Calculated properties

Compound  Symmetry  System  Method  Remark  Result  lab value
Ca3NF3  #221  -  r2SCAN+rVV10  -  formation energy -3.13 eV per atom  -
Y4PtS2  Cmcm  (010) surface  r²SCAN  -  surface energy 1.00 J/m²  -
B2S2O9  #5  -  r2SCAN+rVV10  -  magnetic moment 0.00 μB per atom  -
Tl4PbSe3  #140  -  r2SCAN+rVV10  -  magnetic moment 0.00 μB per atom  -
ZnIn2GeN4  #121  point defect Ni_i  r²SCAN  with the framework broken  binding energy of one added Ni atom -2.30 eV  -
gamma-magnesium orthogermanate  -  point defect Al_i  a hydrogen-like model (on r2SCAN's band mass)  a hydrogen-like estimate  defect's donor level, below the conduction-band bottom 0.07 eV  -
TlAgPbAs2S5  P-1  -  r2SCAN+rVV10  -  volume 23.8 Å³ per atom  -
RbErS2  #166  -  r2SCAN+rVV10  -  volume 26.3 Å³ per atom  volume 26.67 Å³/atom (293 K, diffraction)
W2As3  #12  -  r²SCAN  -  bulk modulus 144 GPa  -
LaCu2Sb2 (112) surface  #129  slab: large  RPBE  -  adsorption energy of H by RPBE -0.412 eV; adsorption energy of CO by RPBE -0.56 eV; adsorption energy of H less that of CO by RPBE 0.15 eV  -
BaAu5  #191  compare: mixture  RPBE  -  band gap in RPBE 0.00 eV  band gap 0 eV (a metal, no gap)
Mg2HgS3  Fdd2  -  DFT-LDA  -  shear modulus 18 GPa; Young's modulus 49 GPa  -
SrCu3As2  #164  -  r2SCAN+rVV10  -  density 6.75 g/cm³; cohesive energy 3.86 eV/atom; states at Fermi level 0.51 per eV per atom  -
NaRh2Sn  #194  non-spin-polarized  r²SCAN  -  volume 17.9 Å³ per atom  -
ErMn2Ge2  I4/mmm  -  r2SCAN+rVV10  -  formation energy -0.58 eV per atom  -
Pd5Te7  C2/m  -  r2SCAN+rVV10  -  bulk modulus 68 GPa  -
Tb(SeO3)Br  #62  -  HSE  4f levels left out  calculated band gap 5.50 eV  -
Rb24MgCd7I40  #119  -  HSEsol  -  calculated band gap with spin-orbit coupling 3.50 eV; density 4.21 g/cm³; energy above competing phases 16 meV/atom  -
TaIrTe4  Pmn21  -  r2SCAN+rVV10  -  density 9.15 g/cm³; energy above competing phases -35 meV/atom; cohesive energy 4.74 eV/atom; states at Fermi level 0.15 per eV per atom  -
ZnP4  P41212  -  r2SCAN+rVV10, with faces that a learned potential relaxed and DFT didn't  -  formation energy of a 5 nm particle, from slabs that a learned potential relaxed and DFT didn't -0.031 eV per atom  -
Cu2Sb  P4/nmm  -  r²SCAN  -  density 8.53 g/cm³; cohesive energy 3.41 eV/atom; states at Fermi level 0.273 per eV per atom  density 8.42 g/cm³ (cuprostibite, calculated from cell, natural mineral, X-ray)
Ti3Zn (0001) surface  #194  -  r²SCAN  -  work function 4.36 eV  -
Na6SrBr8  #225  -  r2SCAN+rVV10  -  magnetic moment 0.00 μB per atom  -
Ta18CdGe11 (110) surface  #5  -  r²SCAN  -  surface energy 1.64 J/m²  -